Calculated properties

chalcopyrite copper aluminium ditelluride by r²SCAN → κ_lat along the a axis at 300 K from the phonon Boltzmann equation in r2SCAN 9.90 W/m-K, r2SCAN lattice thermal conductivity κL in the b direction at 300 K from the phonon Boltzmann equation 9.90 W/m-K, κL along c at 300 K (r2SCAN-BTE) 9.76 W/m-K, r2SCAN BTE mean free path Λ50 at 50% thermal conductivity accumulation at 300 K 150.1 nm, directionally averaged lattice thermal conductivity κl at 300 K for a monoisotopic composition (Peierls–Boltzmann equation, r2SCAN) 10.08 W/m-K, four-phonon contribution to the total scattering rate of heat-carrying phonons at 300 K (BTE, r2SCAN) 15.9 % [lab value: thermal conductivity 5.6 W/(m K) (300 K, less the electrons' part), thermal conductivity 0.032 W/(cm K), or 3.2 W/(m K) (chalcopyrite)]
strontium zirconium oxide Sr₆ZrO₈ in Fm3̄m by r2SCAN, quasi-harmonic to first order → mean linear thermal expansion coefficient at 300 K from r2SCAN 10.8 ppm/°C, average linear thermal expansion coefficient from 300 to 1000 K calculated with r2SCAN 11.8 ppm/°C, r2SCAN Grüneisen parameter γ at 300 K 1.44, (∂P/∂T)_V at 300 K (r2SCAN) 2.95 MPa/K